Simulation summary

rhombohedral chromium diboride (space group R$\bar{3}$m, rhombohedral); PBEsol, at 300 K with vibrations; PBEsol volume at room temperature including vibrational effects: 7.75 Å^3/atom; vs measured: CrB2 (P6/mmm): volume 7.82 Å³/atom (diffraction)